r2SCAN predicts that C4MoTa3 (space group Pm-3m) has an enthalpy of formation of -0.47 eV/atom.

r2SCAN predicts that Ba2CrKO9Ta2 (space group P-3m1) has a largest local moment of 2.40 μB, a magnetization of 0.00 T and an energy gain of the FM state over the most stable alternative spin configuration of -18 meV per magnetic atom.

r2SCAN+rVV10 gives O4Tl3V (space group P6_3) a volume per atom of 19.5 Å³ per atom.

r2SCAN predicts that a (101)-oriented surface of CoPPt (space group P4/nmm) (spin-unpolarized) has an E_vac − EF of 5.01 eV.

r2SCAN+rVV10 gives W5NiSi10P20 (space group Cmc21) a volume per atom of 18.1 Å³ per atom.

r2SCAN+rVV10, against HSE06's band edges predicts that a Nb-for-Zr substitution in Ga2Se4Zr (space group P3m1) (remark: relaxed again to a c axis 10% shorter than its try's) has an acceptor charge transition level referenced to the VBM of 0.49 eV and a deepest defect level measured from the nearest band edge of 0.19 eV.

r2SCAN predicts that Hf2Li2MgN4 (space group R-3m) has an enthalpy of formation of -1.51 eV/atom.

r2SCAN gives the (0001) surface of Zr3C2Bi2 (space group R-3m) an E_surf of 0.05 J m-2.

r2SCAN gives As2O3 (space group P1) a volume per atom of 16.9 Å³ per atom. Experimentally, As2O3 (P21/c) has a volume of 16.34 Å³/atom (298 K, diffraction).

r2SCAN predicts that O in an interstitial position in Sb3SiTi5 (space group Pnma) has an interstitial oxygen binding energy of 2.83 eV, a lattice volume expansion due to a single oxygen interstitial of 8.6 Å3 and a ΔM_tot of the cell on adding one O atom of -0.59 μB.

an optimally tuned hybrid (PBE-based) gives CaHgMo2O8 (space group I-4) an optimally tuned αSR of 19.9 % and a position variance ⟨r²⟩ − ⟨r⟩² of the tuning Wannier function of 1.11 Å².

r2SCAN predicts that Cs2Hf4Sb4ON (space group P4/mmm) has a volume per atom of 28.5 Å³ per atom.

HSE06 predicts that AcO4V (space group I4_1/a) has a calculated lowest direct bandgap of 4.92 eV and a calculated band gap with SOC of 4.87 eV.

r2SCAN gives a (10-14)-oriented surface of ordered Hf0.5Ti0.5C (space group R-3m) a ΔE_ads of undissociated NH3 at the r²SCAN level of -0.91 eV.

r2SCAN gives Cu2Mg2Pt21Ti3 (space group R-3m) a B0 of 241 GPa.

HSE06 predicts that Sr6Mo5O20(AsO4) (space group P-1) has a calculated bandgap energy of 1.72 eV.

r2SCAN predicts that CuP15 (space group P2_1/c) has a volume per atom of 21.9 Å³ per atom.

PBEsol gives a (11-22)-oriented surface of C14 Al2Hf an E_surf of 1.83 J m-2.

r2SCANh predicts that In14La16O48PdZn (space group P-1) has a net magnetic moment μ of 0.00 μ_B/atom.

r2SCAN gives CaN2Ti (space group P4/nmm) a volume per atom of 13.4 Å³ per atom. Experimentally, CaN2Ti (Pmmn) has a volume of 13.41 Å³/atom (293 K, diffraction).

r2SCAN gives N6Th3Y2 (space group C2/m) a volume per atom of 17.9 Å³ per atom.

r2SCAN+rVV10 gives the (001) surface of PbP2O7 (space group P-1) a semi-local DFT ionization potential (IP) of 8.72 eV and an EA (semi-local DFT) of 5.79 eV.

G₀W₀@r2SCAN (with r2SCAN's spin-orbit coupling added) gives pyrite-type CdS2 (space group Pa-3) a calculated min. direct gap (G0W0, incl. SOC) of 2.65 eV and a calculated Eg,dir − Eg (G0W0+SOC) of 0.23 eV.

r2SCAN+rVV10 gives Ba2N (space group P6_3mc) a volume per atom of 34.7 Å³ per atom. In experiments on Ba2N (R-3m), the volume is 35.03 Å³/atom (293 K, diffraction).

HSE06 gives InLaS2 (space group R-3m) a volume per atom of 29.1 Å³ per atom.

r2SCAN gives GdHfO6Ta (space group P2_1/c) a modulus of rigidity of 74 GPa and a tensile modulus of 192 GPa.

r2SCAN gives ClMoSe (space group F-43m) a volumetric mass density of 5.56 g/cm3, an energy above the convex hull of competing phases of 57 meV atom⁻¹ and a cohesive energy of 4.06 eV/atom.

vdW-DF-cx gives ordered BiSe0.5S1.5 (space group Cmc2_1) a calculated bandgap energy of 0.91 eV.

r2SCAN+rVV10 gives Na13Ta3W2Se20 (space group Cc) a B0 of 19 GPa.

r2SCAN predicts that Co8Mn (space group I4/mmm) has a volumetric mass density of 8.73 g/cm3, a cohesive energy of 4.54 eV/atom and a DOS at the Fermi level of 0.58 per eV per atom.

r2SCAN+rVV10 predicts that a (210)-oriented surface of BMgRh3 (space group Pm-3m) has an E_vac − EF of 4.50 eV.

r2SCAN predicts that P6Sn2Sr5 (space group Pbam) has a volume per atom of 27.1 Å³ per atom.